DFT results

GeSiO4 in P-421m by r²SCAN → rigidity modulus 183 GPa, E-modulus 451 GPa
ThMnSiN in P4/nmm by r²SCAN → rigidity modulus 54 GPa, E-modulus 134 GPa
MnHgTe in P4/nmm by r2SCAN+rVV10 → rigidity modulus 9 GPa, E-modulus 24 GPa
Al2Be3C3 in R-3m by r²SCAN → rigidity modulus 152 GPa, E-modulus 358 GPa
ZnInAlAs2Te in Cm by r2SCAN+rVV10 → rigidity modulus 31 GPa, E-modulus 80 GPa
Ni4W in I4/m by r²SCAN → rigidity modulus 106 GPa, E-modulus 279 GPa [measured: Ni4W (alloy, Fm-3m): Young's modulus = 253 GPa (film, nanoindentation)]
Ga2SiTe in I-42d by r2SCAN+rVV10 → rigidity modulus 36 GPa, E-modulus 89 GPa
RbBaHgSb in P4/nmm by r²SCAN → rigidity modulus 12 GPa, E-modulus 31 GPa